Calculated properties

formula, space group, case, functional, remark, computed bandgap [eV], experimental value
TlAsTe2(11-20) surface, "R3m, rhombohedral", 4.2 Å film, HSE03, -, 1.53, bulk TlAsTe2 (amorphous): optical gap 0.62 eV (300 K)
lead tin sulfide PbSnS2, -, "thin film exposing the (10-10) face, about 8 Å thick ({211} on the underlying cubic axes), with Zn for the outermost Pb", GGA-PBEsol, -, 0.50, -
InPbTe, C2/m, -, HSE06+D3(BJ), -, 0.00, -
SrCaAu2Sn2, P-3m1, "(11-20) surface, 9.6 Å film", HSE, -, 0.00, -
CuSbSe(010) surface, "Pnma, orthorhombic", 10.2 Å film, HSE, -, 0.00, -
NaSr3Sb2H(010) surface, "Immm, orthorhombic", 12.2 Å film, HISS+SOC, -, 0.54, -
ZrAg4, -, "(001) film, about 14 Å thick ({110} on the underlying cubic axes), with Cu for the outermost Ag", HSE, -, 0.00, -
cesium calcium fluoride Cs2CaF4, "I4/mmm, tetragonal", "(001) face, 14.7 Å film", HSE, -, 6.88, -
Ag2ClBr(100) surface, "Fmm2, orthorhombic", 5.6 Å film, HSE, -, 3.24, -
gadolinium copper oxide Gd3CuO6, "P-1, triclinic", -, HISS, -, 2.45, -
Ta-Mn compound Ta2Mn, "I4/mmm, tetragonal", "(001) face, 14.5 Å film", MS-B86bl, -, 0.00, -
Ba-Pt-Zn-In compound BaPtZnIn, "R3m, rhombohedral", -, HSE, -, 0.00, -
lanthanum antimonide LaSb, -, "thin film exposing the (110) face, about 15 Å thick, with Y for the outermost La", HSE, -, 0.00, -
matlockite-type BiOCl, -, "two-dimensional structure, 1 layer", rSCAN, -, 3.17, "bulk BiOCl (tetragonal, P4/nmm): band gap 3.44 eV (powder, UV-vis diffuse reflectance)"
Mg-Sc-In compound MgSc3In2, "P-3m1, trigonal", "(10-10) face, 12.9 Å film", HISS, -, 0.00, -
MnCu4In, P63mc, "(10-10) surface, 4.2 Å film", HSE, -, 0.00, -
WSTe, Pm, "sheet, 2 layers", HSE06+D3, -, 1.66, -
Mg-Gd compound Mg3Gd, "Fm-3m, cubic", "(110) face, 5.1 Å film", LDA (VWN), not the ground state, 0.00, -
V-Rh-Pt compound V3RhPt4, "Amm2, orthorhombic", -, BEEF-vdW, -, 0.00, -
cesium lithium titanium telluride Cs2Li2TiTe4, "P2, monoclinic", -, HSE, -, 1.97, -
Ti4AlGeN2(11-20) surface, "P-6m2, hexagonal", 6.0 Å film, HISS, -, 0.00, -
In5PAs4(100) surface, "I4/mmm, tetragonal", 7.9 Å film, r²SCAN, -, 0.00, -
Sn2PtS6, C2/m, -, LDA, -, 1.13, -
weissbergite (TlSbS2), P-1, -, HSE, -, 2.18, "band gap 1.56 eV (300 K, indirect, reflectivity)"